First-principles data

CuCsPSe$_3$ (space group P2$_1$/c, monoclinic) by r2SCAN+rVV10 -> volume per atom 28 A^3/atom
AlZrSc$_2$ (space group I-4m2, tetragonal) by DFT (r2SCAN) -> volume per atom 22 A^3/atom
V3SI7 (space group Cm) by r2SCAN+U+rVV10 -> volume per atom 32 A^3/atom
HfNiZn2 (space group Cmcm) by DFT (r2SCAN) -> volume per atom 15 A^3/atom
C$_8$H$_{12}$Cl$_4$N$_4$S$_2$Zn (space group P-1, triclinic) by r2SCAN+rVV10 -> volume per atom 12 A^3/atom
RhPtAl2 (space group I4/mmm) by DFT (r2SCAN) -> volume per atom 14 A^3/atom
HgCs$_2$IBr$_3$ (space group P2$_1$/m, monoclinic) by r2SCAN+rVV10 -> volume per atom 41 A^3/atom
Ti2AlB2 (space group P4/mbm) by DFT (r2SCAN) -> volume per atom 11 A^3/atom
Cs2ZnFe3F12 (space group C2/m, monoclinic) by r2SCAN+U -> volume per atom 16 A^3/atom
C$_6$H$_{11}$ClNO$_2$Rh (space group P-1, triclinic) by r2SCAN+rVV10 -> volume per atom 10 A^3/atom; vs measured: volume 11.19 Å³/atom (180 K, diffraction)
GaSiTe3 (space group C2/m) by r2SCAN+rVV10 -> volume per atom 31 A^3/atom
PbBa$_4$Br$_3$ (space group I4/mmm, tetragonal) by r2SCAN+rVV10 -> volume per atom 39 A^3/atom
SnGa$_5$Ca$_2$ (space group Cmcm, orthorhombic) by DFT (r2SCAN) -> volume per atom 22 A^3/atom
CoZr$_2$Sb (space group P2$_1$/m, monoclinic) by DFT (r2SCAN) -> volume per atom 20 A^3/atom
Au$_3$Ag$_3$Pt$_2$ (space group Immm, orthorhombic) by DFT (r2SCAN) -> volume per atom 17 A^3/atom
CuAgNaF$_6$ (space group P4$_2$nm, tetragonal) by DFT (r2SCAN) -> volume per atom 13 A^3/atom
In$_2$Po$_5$ (space group C2/m, monoclinic) by r2SCAN+rVV10 -> volume per atom 37 A^3/atom
Sc2CoRhGa4 (space group Amm2) by DFT (r2SCAN) -> volume per atom 16 A^3/atom
ZnAu$_3$Ba$_2$Sb$_4$ (space group P-4m2, tetragonal) by r2SCAN+rVV10 -> volume per atom 26 A^3/atom
Cd$_3$Cs$_2$Br$_8$ (space group C2/m, monoclinic) by r2SCAN+rVV10 -> volume per atom 37 A^3/atom
TiCu4ZnAl2 (space group P4/mmm) by DFT (r2SCAN) -> volume per atom 13 A^3/atom
TlCs$_2$As (space group Amm2, orthorhombic) by r2SCAN+rVV10 -> volume per atom 43 A^3/atom
Pu$_3$InRb$_3$S$_8$ (space group R-3m, rhombohedral) by r2SCAN+rVV10 -> volume per atom 29 A^3/atom
Cu$_3$MoTi$_4$ (space group P4/mmm, tetragonal) by DFT (r2SCAN) -> volume per atom 15 A^3/atom